r²SCAN+rVV10 run on rhombohedral silver tin selenide (AgSn₄Se₈) (space group R3̄m) finished: calculated VBM–CBM gap = 0.00 eV
G0W0@r²SCAN, before the exciton run on spinel zinc indate (space group Fd3̄m) finished: calculated Eg (G0W0, no excitonic correction) = 3.30 eV
r2SCAN run on orthorhombic Y₁₂Cu₅Bi intermetallic (space group Immm) finished: average volume per atom = 26.3 Å³ per atom
r2SCAN run on orthorhombic samarium gallium oxide (Sm₃GaO₆) (space group Cmc2₁), (131) surface plane finished: surface energy σ = 1.33 J m-2
r²SCAN+U run on rhombohedral strontium iron rhodium oxide (Sr₆FeRh₃O₁₂) (space group R32) finished: enthalpy of formation = -2.30 eV atom⁻¹
r2SCAN run on monoclinic Fe₂Gd₂CP₂ (space group C2/m) finished: bulk modulus = 95 GPa
r2SCAN run on Pd6Au5Ge (space group Immm), (100) surface finished: surface energy σ = 1.24 J m-2
r²SCAN+DMFT at 600 K run on tetragonal radium niobium oxide (Ra₄Nb₄O₁₁) (space group P4/mmm) finished: magnetic-ion contribution to the states at the poorer edge of the DMFT gap (0 if there is no gap or a wide band sets it) = 0.00 %
r²SCAN+DMFT at 600 K with a fixed double counting, paramagnetic run on orthorhombic titanium thallium antimonide (Ti₆TlSb) (space group Amm2), double counting: fixed, bands: r2scan, kelvin: 600 finished: PM-state E_gap (DMFT) = 0.0 eV, ratio of the DMFT effective mass to the band mass = 1.28, coefficient of the T-linear electronic heat capacity per formula unit in DMFT = 19.8 mJ/(mol K²), largest long-lived local moment along one axis in paramagnetic DMFT = 0.29 μ_B, largest DMFT instantaneous on-site magnetic moment (z component) = 1.66 μ_B
r²SCAN+DMFT at 600 K, paramagnetic run on monoclinic strontium niobium oxide (Sr₄Nb₅O₁₅) (space group C2/m) finished: ratio of the DMFT effective mass to the band mass = 1.17, coefficient of the T-linear electronic heat capacity per formula unit in DMFT = 15.4 mJ/(mol K²), instantaneous local moment from dynamical mean-field theory = 1.421 μ_B, long-time μ_loc (DMFT) = 0.11 μ_B, PM-state E_gap (DMFT) = 0.0 eV
r²SCAN linear response run on MgTi3O6 (space group R-3) finished: magnon velocity from linear response = 117.8 km/s
r2SCAN run on monoclinic rubidium barium oxide (Rb₂Ba₂O₃) (space group C2/m), (101) surface plane finished: surface energy σ = 0.30 J m-2
r2SCAN run on orthorhombic lithium lead chloride (LiPbCl₃) (space group Cmcm) finished: net spin moment = 0.00 μB per atom
PBEsol+DMFT at 600 K with a fixed double counting run on Ti5O2 (space group C2/c) finished: magnetic-ion contribution to the states at the poorer edge of the DMFT gap (0 if there is no gap or a wide band sets it) = 0.00 %
r2SCAN run on orthorhombic nickel tin antimonide (NiSnSb₂) (space group Immm) finished: net spin moment = 0.00 μB per atom
HSE06 run on triclinic iron titanium oxide (Fe₁₃Ti₇O₃₀) (space group P1) finished: calculated smallest direct band-gap energy Eg,dir = 0.73 eV
r2SCAN run on cubic IrIn₂ intermetallic (space group Fm3̄m) finished: modulus of rigidity = 36 GPa, Young modulus = 98 GPa
r²SCAN+rVV10 run on tetragonal silver gallium telluride (AgGaTe₂) (space group I4̄2d), (110) surface plane finished: surface energy σ = 0.40 J m-2
r2SCAN run on thortveitite-type scandium pyrogermanate finished: average volume per atom = 12.5 Å³ per atom
diffusion Monte Carlo on cohesion (with LDA's fixed nodes) run on monoclinic Rb₂TeSe₄ (space group C2/m) finished: cohesive energy E_coh from diffusion quantum Monte Carlo = 2.77 eV atom⁻¹
r²SCAN+U run on orthorhombic strontium nickel tantalum oxide (Sr₄NiTaO₈) (space group Cmmm) (remark: the magnetic order is undecided) finished: net spin moment = 0.07 μB per atom
r²SCAN+DMFT at 600 K run on tetragonal scandium tantalum nitride (Sc₄TaN₅) (space group I4/m), double counting: following, bands: r2scan, kelvin: 600 finished: magnetic-ion contribution to the states at the poorer edge of the DMFT gap (0 if there is no gap or a wide band sets it) = 0.00 %
the RPA on formation and cohesion (on r²SCAN's orbitals) run on CaAg (space group Cmcm) finished: ACFDT-RPA formation energy = -0.26 eV atom⁻¹, cohesive energy E_coh from ACFDT-RPA = 2.40 eV atom⁻¹; vs lab value: formation enthalpy = -56 kJ/mol (alpha-TlI type, solution calorimetry)
r2SCAN run on Fe3Zn4 (space group P63/m) finished: bulk modulus = 126 GPa
diffusion Monte Carlo on cohesion (with LDA's fixed nodes, against r²SCAN) run on hexagonal strontium hydroxychloride (Sr(OH)Cl) (space group P6₃mc) finished: DMC correction to E_coh = -0.01 eV atom⁻¹
derived from the RPA on the volume (on r²SCAN's orbitals) run on rhombohedral La₂CCl (space group R3̄m) finished: density calculated in the random-phase approximation = 5.80 g/cc
HSE06 run on tetragonal Ag₂CaGeSe₄ (space group P4̄2m) finished: calculated smallest direct band-gap energy Eg,dir = 1.30 eV, calculated E_gap with SO coupling = 1.20 eV
G0W0 with spin-orbit coupling run on monoclinic Ge₄Te₃Se (space group P2/c) finished: calculated VBM–CBM gap = 0.50 eV
r²SCAN+rVV10 run on rhombohedral indium sulfide (In₃S) (space group R3̄m) finished: crystallographic density Dx = 6.35 g/cc, energy above the convex hull of competing phases = 67 meV atom⁻¹, cohesive energy Ec = 3.04 eV atom⁻¹, DOS(EF) = 0.33 per eV per atom
HSE06 run on rhombohedral aluminum chromium oxide (Al₃CrO₆) (space group R3) finished: calculated VBM–CBM gap = 5.45 eV
r²SCAN+U fit to orders run on monoclinic manganese chromium fluoride (MnCrF₅) (space group C2/c), transition: Curie finished: Weiss temperature θ from a fit to spin-configuration energies = 17 K; vs lab value: MnCrF5 (phase not stated): Curie-Weiss temperature = -16 K (magnetic susceptibility)
r2SCAN run on Y3IrO6 (space group R-3) finished: crystallographic density Dx = 6.83 g/cc, energy above the convex hull of competing phases = 78 meV atom⁻¹, cohesive energy Ec = 6.70 eV atom⁻¹